Simulation summary

r2SCAN meta-GGA run on YbGeP2 in P3m1, external pressure of 1 GPa finished: density of states within about 0.2 eV of the Fermi level = 0.349 states/eV per atom, mean Fermi velocity = 2.959 10⁵ m/s
r²SCAN+rVV10 run on WMo6 in Fmmm, biaxially strained by +1.5% in the (001) plane finished: density of states within about 0.2 eV of the Fermi level = 0.516 states/eV per atom, energy relative to the unstrained cell = 9.923 meV/atom, mean in-plane stress, positive in tension = 6.670 GPa
DFT-LDA run on Zr2Nb3N5 in R-3m, fixed Ru2Nb3N5 cell finished: density of states within about 0.2 eV of the Fermi level = 0.398 states/eV per atom
DFT (PBE) run on TaC in F-43m finished: density of states within about 0.2 eV of the Fermi level = 0.365 states/eV per atom, mean Fermi velocity = 6.839 10⁵ m/s, shear modulus (Hill average) = 80.24 GPa, Young's modulus (Hill average) = 215.0 GPa, elastic constant C11 = 321.8 GPa, elastic constant C12 = 174.5 GPa; vs experiment: TaC (B1, Fm-3m): shear modulus = 220 GPa (300 K); TaC (Fm-3m): Young's modulus = 540 GPa
WC run on MgMnGe in P4/nmm finished: density of states within about 0.2 eV of the Fermi level = 0.567 states/eV per atom, spin polarisation near the Fermi level = -23.72 %, largest spin moment on one atom = 2.094 μB; vs experiment: ordered moment = 2.9 μB (powder, for Mn, 2 K, neutron diffraction)
DFT (PBEsol) run on Be in P6_3/mmc, biaxially strained by -0.8% in the (0001) plane finished: density of states within about 0.2 eV of the Fermi level = 0.056 states/eV per atom, energy relative to the unstrained cell = 1.180 meV/atom, mean in-plane stress, positive in tension = -2.951 GPa
DFT (PBE) run on CdSiSeTe2, atomically thin sheet, uniaxially strained in-plane by -1%, normal to a shortest lattice vector (remark: doubtful) finished: density of states within about 0.2 eV of the Fermi level = 0.369 states/eV per atom
r2SCAN meta-GGA run on SbAs in R3m, shear strain of +1.5% between the [11-20] and [0001] directions finished: density of states within about 0.2 eV of the Fermi level = 0.073 states/eV per atom, energy relative to the unstrained cell = 0.632 meV/atom, shear stress = 0.442 GPa
optB86b-vdW run on TaMoS4, sheet, -0.8% biaxial strain in its plane finished: density of states within about 0.2 eV of the Fermi level = 0.473 states/eV per atom
r²SCAN+rVV10 run on InGaSe2Te in R3m finished: density of states within about 0.2 eV of the Fermi level = 0.201 states/eV per atom
DFT-LDA run on B20 MnSi in P213, -2.4% uniaxial strain along [110] finished: density of states within about 0.2 eV of the Fermi level = 0.663 states/eV per atom, spin polarisation near the Fermi level = -40.26 %, largest spin moment on one atom = 1.078 μB; vs experiment: unstrained MnSi (B20, P213): ordered moment = 0.4 μB (for Mn, approximate, low-temperature helical phase)
r²SCAN+rVV10 run on Ba2TiNbS6 in P-3m1 (remark: doubtful) finished: density of states within about 0.2 eV of the Fermi level = 0.100 states/eV per atom
DFT (PBE) run on ZnSnBi2 in R3m finished: density of states within about 0.2 eV of the Fermi level = 0.152 states/eV per atom, mean Fermi velocity = 6.021 10⁵ m/s
DFT (PBE) run on Hf2CrN3 in P-3m1, biaxially strained by +1.5% in the (0001) plane finished: density of states within about 0.2 eV of the Fermi level = 0.336 states/eV per atom, spin polarisation near the Fermi level = -3.59 %, largest spin moment on one atom = 1.895 μB, energy relative to the unstrained cell = 7.183 meV/atom, mean in-plane stress, positive in tension = 6.996 GPa
DFT (PBE) run on RuCoCuAl3 in Amm2, -1.2% uniaxial deformation along [100] finished: density of states within about 0.2 eV of the Fermi level = 0.433 states/eV per atom, spin polarisation near the Fermi level = -2.25 %, largest spin moment on one atom = 0.377 μB, energy relative to the unstrained cell = 0.960 meV/atom, uniaxial stress, positive in tension = -1.809 GPa
LDA+SOC run on NaAu in Fd-3m, fixed NaIn cell finished: density of states within about 0.2 eV of the Fermi level = 0.361 states/eV per atom
DFT (PBEsol) run on CuAl3 in I4/mmm finished: density of states within about 0.2 eV of the Fermi level = 0.338 states/eV per atom, mean Fermi velocity = 12.70 10⁵ m/s, Drude plasma energy (mean over directions) = 10.44 eV, Drude plasma energy (in the basal plane) = 10.63 eV, Drude plasma energy (along c) = 10.04 eV, resistivity times mean free path, ρλ (mean over directions) = 6.199 10⁻¹⁶ Ω m²
DFT (PBE) run on La2RuCuSb4 in P-4m2, (100) plane strained biaxially by +1%, remaining dimensions unchanged finished: density of states within about 0.2 eV of the Fermi level = 0.734 states/eV per atom, spin polarisation near the Fermi level = 1.11 %, largest spin moment on one atom = 0.247 μB, energy relative to the unstrained cell = 2.104 meV/atom, mean in-plane stress, positive in tension = 1.384 GPa
PBEsol+D3(BJ) run on Cu2AuIn in F-43m, external pressure of 4 GPa finished: density of states within about 0.2 eV of the Fermi level = 0.252 states/eV per atom, mean Fermi velocity = 13.12 10⁵ m/s
r2SCAN meta-GGA run on AuGa in Cmmm finished: density of states within about 0.2 eV of the Fermi level = 0.249 states/eV per atom
DFT (PBEsol) run on Li2IrGa in F-43m finished: density of states within about 0.2 eV of the Fermi level = 0.290 states/eV per atom, mean Fermi velocity = 8.300 10⁵ m/s
DFT (PBE) run on TiAs in Fm-3m, -4.5% biaxial strain in the (001) plane, other dimensions held finished: density of states within about 0.2 eV of the Fermi level = 0.703 states/eV per atom, mean Fermi velocity = 4.710 10⁵ m/s, energy relative to the unstrained cell = 80.77 meV/atom, mean in-plane stress, positive in tension = -18.73 GPa
DFT-LDA run on Pt2Pd3Ge2Si3 in P3m1, external pressure of 5 GPa finished: density of states within about 0.2 eV of the Fermi level = 0.397 states/eV per atom
DFT (PBEsol) run on CoCu in Cmmm finished: density of states within about 0.2 eV of the Fermi level = 0.948 states/eV per atom, spin polarisation near the Fermi level = -65.93 %, largest spin moment on one atom = 1.600 μB
PBEsol+D3(BJ) run on Sn6PbSi3 in Cm, -4.5% uniaxial deformation along [100] finished: density of states within about 0.2 eV of the Fermi level = 0.061 states/eV per atom
MS2 run on FePtNi3 in I4mm, biaxially strained by +2% in the (001) plane finished: density of states within about 0.2 eV of the Fermi level = 0.903 states/eV per atom, spin polarisation near the Fermi level = -61.03 %, largest spin moment on one atom = 2.992 μB
DFT-LDA run on 1T-TiSe2 in P-3m1, at 2 GPa finished: density of states within about 0.2 eV of the Fermi level = 0.322 states/eV per atom, mean Fermi velocity = 4.710 10⁵ m/s
WC run on ordered Zr0.5Ti0.5WSi2 in Pm, shear strain of +3% between the [010] and [001] directions finished: density of states within about 0.2 eV of the Fermi level = 0.635 states/eV per atom
DFT (PBE) run on Ni2Ge in P6_3/mmc, fixed Pd2Ge cell finished: density of states within about 0.2 eV of the Fermi level = 0.921 states/eV per atom, spin polarisation near the Fermi level = -3.38 %, largest spin moment on one atom = 0.062 μB
DFT (PBE) run on PdPt3Ge2Si2 in Pm, biaxially strained by +2.4% in the (001) plane finished: density of states within about 0.2 eV of the Fermi level = 0.258 states/eV per atom, energy relative to the unstrained cell = 10.98 meV/atom, mean in-plane stress, positive in tension = 4.462 GPa
DFT (PBEsol) run on ordered W0.5Mo0.5N in P-3m1, -1.5% uniaxial deformation along [0001] finished: density of states within about 0.2 eV of the Fermi level = 0.437 states/eV per atom, mean Fermi velocity = 7.363 10⁵ m/s
DFT (PBEsol) run on TiTaNb2N4 in P3m1 finished: density of states within about 0.2 eV of the Fermi level = 0.261 states/eV per atom